Simulation summary

[GGA-PBEsol] barium silver aluminum selenide (BaAg2AlSe4) (space group I222, no. 23): mean atomic volume = 24.8 Å^3/atom
[r²SCAN] silver gold vanadium sulfide (Ag2AuVS4) (space group I-42m, no. 121): mean atomic volume = 21.9 Å^3/atom
[GGA-PBEsol] Sc6Sb5Te (space group C2/m): mean atomic volume = 24.4 Å^3/atom
[LDA] LaCuGa3 intermetallic (space group Fmm2, no. 42): mean atomic volume = 18.2 Å^3/atom; vs observed: LaCuGa3 (I4mm): volume 19.17 Å³/atom (293 K, diffraction)
[PET-OMAD-S (machine-learned potential)] Hf2TiCu4Si4 (space group Immm): mean atomic volume = 14.1 Å^3/atom
[GGA-PBEsol] silver gold aluminum oxide (Ag3AuAl4O8) (space group Imm2, no. 44): mean atomic volume = 11.0 Å^3/atom
[PET-OMAD-S (machine-learned potential)] BaSrLa2Ni2O8 (space group Amm2): mean atomic volume = 13.2 Å^3/atom
[r²SCAN] BaAu2GaAl intermetallic (space group P4/nmm, no. 129): mean atomic volume = 22.8 Å^3/atom
[PET-MAD-S 1.6 (machine-learned potential)] BaSr3Pd2Ag6Ga8 (space group Fmm2): mean atomic volume = 21.8 Å^3/atom
[rVV10] Br2CdI2Pb (space group C2/m, no. 12): mean atomic volume = 36.1 Å^3/atom
[GGA-PBEsol] Fe2GePY (space group I4mm, no. 107): mean atomic volume = 14.5 Å^3/atom
[r²SCAN] ordered Ta0.75Nb1.25N3 (space group Pm, no. 6): mean atomic volume = 10.0 Å^3/atom